Calculated properties

* C12H14Cl2N2O8 [P-1]: r2SCAN+rVV10 electron effective mass 2.10 electron masses
* wurtzite GaAs [P63mc]: DFT-r2SCAN bulk over shear modulus 1.53, longitudinal sound speed 5.05 km/s, transverse sound speed 2.99 km/s, mean sound speed 3.31 km/s, Debye temperature 348 K, minimum lattice thermal conductivity 0.76 W/(m K); vs experimental value: GaAs (F-43m): longitudinal speed of sound 5.2 km/s (293 K), transverse speed of sound 3.35 km/s (single crystal, 300 K, piezoelectrically active shear mode), Debye temperature 344 K (0 K)
* HfZrMoZn [P4mm]: DFT-r2SCAN mean Bader charge (Hf) 1.09 e, mean Bader charge (Zr) 1.14 e, mean Bader charge (Mo) -1.22 e, mean Bader charge (Zn) -1.01 e
* Na3InPa2Te6 [C2/m]: r2SCAN+rVV10 mean Bader charge (Na) 0.85 e, mean Bader charge (In) 0.52 e, mean Bader charge (Pa) 1.88 e, mean Bader charge (Te) -1.14 e
* Mn2AmCmO6 [Pmn21]: r2SCAN+U states at the Fermi level per eV per atom of its element (Mn 3d) 0.025, states at the Fermi level per eV per atom of its element (Am 6d) 0.004, states at the Fermi level per eV per atom of its element (Am 5f) 0.20, states at the Fermi level per eV per atom of its element (Cm 6d) 0.001, states at the Fermi level per eV per atom of its element (Cm 5f) 0.003, states at the Fermi level per eV per atom of its element (O 2p) 0.008
* HgPoI [C2/m]: r2SCAN+rVV10 formation energy -0.2 eV per atom
* CsCa(CO3)2 [C2/c]: DFT-HSE06 calculated gap of one spin 7.55 eV
* MnNi14Al [P4/mmm]: DFT-r2SCAN states at the Fermi level per eV per atom of its element (Mn 3d) 0.35, states at the Fermi level per eV per atom of its element (Ni 3d) 1.14, states at the Fermi level per eV per atom of its element (Al 3p) 0.25
* MgRh2 [P63/mmc]: DFT-r2SCAN nearest neighbours (Rh–Rh) 2.48 Å, nearest neighbours (Mg–Rh) 2.96 Å
* Ag3Au8Al2 [P2/m]: DFT-r2SCAN calculated band gap with spin-orbit coupling 0.00 eV
* CsKPuBr6 [P-31c]: r2SCAN+rVV10 formation energy -1.8 eV per atom
* BaCm2Si2S8 [Cc]: DFT-r2SCAN sizes of spin moments (with spin-orbit coupling, Cm) 6.56 μB, net spin moment (with spin-orbit coupling) 13.67 μB per formula unit
* MgAl2TeS6 [C2/c]: DFT-r2SCAN mean Bader charge (Mg) 1.70 e, mean Bader charge (Al) 2.35 e, mean Bader charge (Te) 1.35 e, mean Bader charge (S) -1.29 e
* Ba2LaIrO6 [Fm-3m]: DFT-r2SCAN Curie temperature 253 K, mean field temperature 326 K, Curie Weiss temperature 326 K, magnon bandwidth 120 meV
* RbRhIO6 [P312]: DFT-r2SCAN quadrupole coupling size (O) 8.33 MHz, highest NQR line (O) 2.22 MHz
* LiEu3O4 [Pnma]: DFT-r2SCAN volume 14 Å³ per atom; vs experimental value: volume 14.51 Å³/atom (diffraction)